Calculated properties

Calculations on HfZr3O8 [P-42m] (+2% biaxial strain in the (001) plane) with PBEsol yield an average volume per atom of 11.4 Å³ per atom. With RPBE, we obtain for ordered Sc0.5In0.5N [R-3m] an average volume per atom of 12.6 Å³ per atom. Calculations on Sn2GeTe3 [P-3m1] (+2% uniaxial strain along [0001]) with PET-MAD-S 1.6 (machine-learned potential) yield an average volume per atom of 30.7 Å³ per atom. With PET-OMat-S (machine-learned potential), we obtain for PtAu2CdZn4 [R-3m] an average volume per atom of 16.4 Å³ per atom. Calculations on Ti2PtNiSi4 [Pm] (+1% biaxial strain in the (001) plane) with PET-OMat-S (machine-learned potential) yield an average volume per atom of 15.0 Å³ per atom. Calculations on Ruddlesden-Popper Sr2HfO4 [I4/mmm] with PBE yield an average volume per atom of 15.5 Å³ per atom. With rigid-ion Morse (force field), we obtain for CaZn3O4 [Pm] an average volume per atom of 13.1 Å³ per atom. Calculations on Pt2BC2 [I4/mmm] with r²SCAN yield an average volume per atom of 10.6 Å³ per atom. Calculations on GaAlSb2 [R3m] with r²SCAN yield an average volume per atom of 29.2 Å³ per atom. When unstrained ZrC (Fm-3m) is measured, the volume is 12.98 Å³/atom (298 K, diffraction). Calculations on ZrC [P63mc] (-1% biaxial strain in the (0001) plane) with PET-MAD-S 1.6 (machine-learned potential) yield an average volume per atom of 16.3 Å³ per atom. With r²SCAN, we obtain for Nb3Mo3C4 [P4mm] (-0.8% biaxial strain in the (001) plane) an average volume per atom of 12.2 Å³ per atom. With PBEsol, we obtain for IrCoAl4 [Cmmm] (-1.5% uniaxial strain along [100]) an average volume per atom of 15.6 Å³ per atom.